First-principles data

Nb5In (P4/mmm), +1.2% biaxial strain in the (001) plane by r2SCAN meta-GGA → unit-cell edge length a 3.457 Å, c-axis length 9.444 Å, theoretical density 8.522 g/cm3, average distance from each atom to its closest neighbor 2.875 Å, shortest In nearest-neighbour distance 2.960 Å, longest In bond length in the first coordination shell 3.457 Å
tetragonal Y$_3$RuZn$_2$ (P4/mmm, no. 123) by DFT (PBEsol) → unit-cell edge length a 3.457 Å, c-axis length 10.48 Å, theoretical density 6.612 g/cm3, average distance from each atom to its closest neighbor 2.976 Å
orthorhombic Mg$_2$PtPd (Cmmm, no. 65) by r2SCAN meta-GGA → unit-cell edge length a 6.043 Å, lattice parameter b 6.843 Å, c-axis length 3.003 Å, theoretical density 9.362 g/cm3, average distance from each atom to its closest neighbor 2.732 Å
orthorhombic Ba$_4$P$_2$O (Cmce, no. 64), under biaxial strain of +1% in the (001) plane by r2SCAN meta-GGA → unit-cell edge length a 7.242 Å, lattice parameter b 16.79 Å, c-axis length 7.415 Å, theoretical density 4.620 g/cm3, average distance from each atom to its closest neighbor 2.890 Å, shortest O nearest-neighbour distance 2.607 Å
trigonal BeTe (beryllium telluride) (P$\bar{3}$m1, no. 164) by r2SCAN+D3(BJ) → unit-cell edge length a 3.942 Å, c-axis length 6.965 Å, theoretical density 4.839 g/cm3, average distance from each atom to its closest neighbor 2.450 Å [lab value: BeTe (zincblende, F-43m): density = 5.09 g/cm³ (calculated (X-ray) density)]
rhombohedral InGa$_5$B$_2$Sb$_8$ (R3m, no. 160), under uniaxial strain of -3% in the [11$\bar{2}$0] direction by r2SCAN meta-GGA → unit-cell edge length a 4.221 Å, c-axis length 83.88 Å, theoretical density 5.733 g/cm3, average distance from each atom to its closest neighbor 2.511 Å, shortest Ga nearest-neighbour distance 2.589 Å, longest Ga bond length in the first coordination shell 2.644 Å
Sc3Te2Se (P-3m1), -3% uniaxial strain along [0001] by r2SCAN meta-GGA → unit-cell edge length a 4.098 Å, c-axis length 9.713 Å, theoretical density 5.514 g/cm3, average distance from each atom to its closest neighbor 2.817 Å, shortest Se nearest-neighbour distance 2.716 Å, longest Se bond length in the first coordination shell 2.716 Å
tetragonal Cr$_2$Mn$_3$Al (P4/mmm, no. 123), at a pressure of 5 GPa by r2SCAN meta-GGA → unit-cell edge length a 2.792 Å, c-axis length 8.471 Å, theoretical density 7.438 g/cm3, average distance from each atom to its closest neighbor 2.383 Å, shortest Al nearest-neighbour distance 2.513 Å, longest Al bond length in the first coordination shell 2.804 Å
tetragonal TiSi$_2$C$_3$ (I$\bar{4}$m2, no. 119) by r2SCAN meta-GGA → unit-cell edge length a 3.151 Å, c-axis length 13.61 Å, theoretical density 3.441 g/cm3, average distance from each atom to its closest neighbor 1.918 Å, shortest Ti nearest-neighbour distance 2.022 Å, longest Ti bond length in the first coordination shell 2.022 Å
orthorhombic Zr$_3$NiO (Cmcm, no. 63), under biaxial strain of -0.75% in the (010) plane by r2SCAN meta-GGA → unit-cell edge length a 3.310 Å, lattice parameter b 11.01 Å, c-axis length 8.721 Å, theoretical density 7.278 g/cm3, average distance from each atom to its closest neighbor 2.360 Å, shortest O nearest-neighbour distance 2.288 Å
BaAg2S2 (P-3m1) by HSE06 hybrid DFT → unit-cell edge length a 4.397 Å, c-axis length 7.235 Å, theoretical density 5.718 g/cm3, average distance from each atom to its closest neighbor 2.769 Å, mean bond length at the Ba site for 6-fold coordination 3.137 Å [lab value: a = 4.386, c = 7.194 Å (X-ray diffraction)]
CdZn4S2Te3 (R3m), -1.6% biaxial strain in the (10-10) plane by HSE06 hybrid DFT → unit-cell edge length a 4.242 Å, c-axis length 50.68 Å, theoretical density 5.258 g/cm3, average distance from each atom to its closest neighbor 2.475 Å, shortest S nearest-neighbour distance 2.321 Å, longest S bond length in the first coordination shell 2.559 Å
tetragonal Ba$_2$Sr$_2$P$_2$O (I4/mmm, no. 139), under biaxial strain of +2% in the (001) plane by HSE06 hybrid DFT → unit-cell edge length a 4.961 Å, c-axis length 16.60 Å, theoretical density 4.290 g/cm3, average distance from each atom to its closest neighbor 2.817 Å, shortest Sr nearest-neighbour distance 2.481 Å, longest Sr bond length in the first coordination shell 2.481 Å
RuNO2F6 (Cmmm), at 1.5 GPa by r2SCAN+D3(BJ) → unit-cell edge length a 6.777 Å, lattice parameter b 6.530 Å, c-axis length 5.448 Å, theoretical density 3.596 g/cm3, average distance from each atom to its closest neighbor 1.638 Å, shortest N nearest-neighbour distance 1.114 Å
trigonal Sn$_3$Ge$_4$C (P3m1, no. 156) by r2SCAN meta-GGA → unit-cell edge length a 4.049 Å, c-axis length 13.53 Å, theoretical density 5.695 g/cm3, average distance from each atom to its closest neighbor 2.388 Å, shortest C nearest-neighbour distance 2.014 Å, longest C bond length in the first coordination shell 2.014 Å
orthorhombic Sc$_2$GaN$_3$ (Immm, no. 71), under biaxial strain of +2.4% in the (001) plane by r2SCAN meta-GGA → unit-cell edge length a 3.201 Å, lattice parameter b 4.600 Å, c-axis length 9.183 Å, theoretical density 4.954 g/cm3, average distance from each atom to its closest neighbor 2.195 Å, shortest Ga nearest-neighbour distance 2.179 Å
Ga4P3Sb (P-43m) by r2SCAN meta-GGA → unit-cell edge length a 5.622 Å, theoretical density 4.612 g/cm3, average distance from each atom to its closest neighbor 2.417 Å
Sn2Si2Ge (R3m), -2.4% uniaxial strain along [0001] by r2SCAN meta-GGA → unit-cell edge length a 4.222 Å, c-axis length 50.34 Å, theoretical density 4.696 g/cm3, average distance from each atom to its closest neighbor 2.488 Å, shortest Ge nearest-neighbour distance 2.365 Å, longest Ge bond length in the first coordination shell 2.598 Å
L12 TiPd$_3$ (Pm$\bar{3}$m, no. 221), under biaxial strain of -0.75% in the (111) plane by r2SCAN meta-GGA → unit-cell edge length a 3.880 Å, theoretical density 10.44 g/cm3, average distance from each atom to its closest neighbor 2.732 Å, shortest Pd nearest-neighbour distance 2.732 Å, longest Pd bond length in the first coordination shell 2.755 Å, (111) out-of-plane strain 0.506 % [lab value: unstrained TiPd3 (Pm-3m): a = 3.82 Å (diffraction)]
rutile VO2 (P42/mnm) by r2SCAN meta-GGA → unit-cell edge length a 4.540 Å, c-axis length 2.830 Å, theoretical density 4.721 g/cm3, average distance from each atom to its closest neighbor 1.910 Å, shortest V nearest-neighbour distance 1.910 Å, longest V bond length in the first coordination shell 1.928 Å [lab value: a = 4.53, c = 2.869 Å (rutile, tetragonal high-temperature phase), density = 4.65 g/cm³ (tetragonal, theoretical density)]
orthorhombic LaGe$_5$ (Immm, no. 71), under biaxial strain of +2.25% in the (100) plane by r2SCAN meta-GGA → unit-cell edge length a 3.923 Å, lattice parameter b 6.475 Å, c-axis length 10.30 Å, theoretical density 6.371 g/cm3, average distance from each atom to its closest neighbor 2.717 Å, shortest La nearest-neighbour distance 3.237 Å [lab value: LaGe5 (Immm): a = 4.029, b = 6.307, c = 9.978 Å (single crystal, single-crystal X-ray diffraction, on the paper's own axes)]
YTe2 (P4/nmm) by r2SCAN meta-GGA → unit-cell edge length a 4.450 Å, c-axis length 8.881 Å, theoretical density 6.498 g/cm3, average distance from each atom to its closest neighbor 3.165 Å, mean bond length at the Te site for 5-fold coordination 3.212 Å [lab value: a = 4.291, c = 8.912 Å (Cu2Sb type)]
orthorhombic YSc$_2$InN$_4$ (Pmm2, no. 25), under biaxial strain of -2% in the (010) plane by r2SCAN meta-GGA → unit-cell edge length a 3.225 Å, lattice parameter b 4.727 Å, c-axis length 6.439 Å, theoretical density 5.915 g/cm3, average distance from each atom to its closest neighbor 2.244 Å, shortest Sc nearest-neighbour distance 2.206 Å
tetragonal BaLa$_3$ (P4/mmm, no. 123) by r2SCAN meta-GGA → unit-cell edge length a 3.838 Å, c-axis length 11.34 Å, theoretical density 5.506 g/cm3, average distance from each atom to its closest neighbor 3.689 Å